DFT results

r²SCAN predicts that Hf₄O₅S₃ [R3, rhombohedral] has a density of 8.46 g/cm³, an energy above competing phases of 108 meV/atom and a cohesive energy of 6.99 eV/atom.
r²SCAN predicts that ordered Zr₀.₅Ti₀.₅Be₂ [F4̄3m, cubic] has a calculated band gap of 0.00 eV.
r²SCAN gives K4SiSe4 [P-421c] a volume of 32.8 Å³/atom.
HSE predicts that LiHCO₃ [Cc, monoclinic] has a magnetic moment of 0.00 μB/atom.
r²SCAN+U gives Ba₄Mn₂Nb₂O₁₁ [I4/mmm, tetragonal] a lesser of the donor's d share of the valence edge and the acceptor's d share of the conduction edge of 4 %.
r²SCAN gives SrPdCd2 [Cmcm] a bulk modulus of 49 GPa.
r²SCAN+U gives NaMnFeO₃ [C222, orthorhombic] a magnetic moment of 0.00 μB/atom.
r²SCAN gives rock-salt LaSb [Fm-3m] a magnetic moment of 0.00 μB/atom.
DD-r²SCANH with spin-orbit coupling gives ordered Hf₀.₅Zr₀.₅O₂ [P2₁, monoclinic] an excess of the least direct gap over the band gap by DD-r2SCANH of 0.19 eV.
GGA-PBE predicts that Ta3VO6 [P63/mcm] has a magnetic moment of 0.21 μB/atom.
LDA against the same mixture gives LiPtAl₂ [Fm3̄m, cubic] (compare: mixture) an energy in LDA above the mixture of its competing phases of -28 meV per atom.
DD-r²SCANH with spin-orbit coupling predicts that BaMg₂P₂ [Pnma, orthorhombic] has a calculated band gap of 2.18 eV.
mBJ gives K₂Na₂Zn₂PbGe [Pmmn, orthorhombic] a calculated excess of the least direct gap over the band gap in mBJ of 0.03 eV.
r²SCAN, on the structure from r²SCAN, of the electrons alone, at long wavelengths predicts that Tl3BS3 [C2/c] has a refractive index in r2SCAN of 2.561 and a birefringence in r2SCAN of 0.099.
r²SCAN predicts that NiTe2 [Pa-3] has a formation energy of -0.16 eV/atom. In the lab, NiTe2 (P-3m1) shows a formation enthalpy of -21 kcal/mol, or -0.304 eV/atom (298 K).
r²SCAN+rVV10 gives SbO₂F [I4/m, tetragonal] a calculated least direct gap of 2.69 eV.
DD-r²SCANH with spin-orbit coupling gives CsMgAuS₂ [Cmme, orthorhombic] an excess of the least direct gap over the band gap by DD-r2SCANH of 0.00 eV.
r²SCAN gives Ca₆PtSn₃ [Immm, orthorhombic] a formation energy of -0.70 eV/atom.
r²SCAN gives CsNiPO₄ [P1̄, triclinic] a volume of 16.6 Å³/atom.
r²SCAN gives LuPaO₄ [I4₁/amd, tetragonal] a volume of 12.6 Å³/atom.
r²SCAN+rVV10 predicts that AcSn₂Br₇ [Cmc2₁, orthorhombic] has a magnetic moment of 0.00 μB/atom.
HSE predicts that BaFe₂Se₃ [Amm2, orthorhombic] has a calculated least direct gap of 2.06 eV. In the lab, BaFe2Se3 (Pnma) shows a band gap of 0.25 eV (single crystal, 300 K, optical conductivity onset from reflectivity).
r²SCAN gives CsCuSe₃ [C2/c, monoclinic] a volume of 34.4 Å³/atom.
r²SCAN+U+rVV10 predicts that Mn(HCO₃)₂ [P2₁/c, monoclinic] has a magnetic moment of 0.00 μB/atom.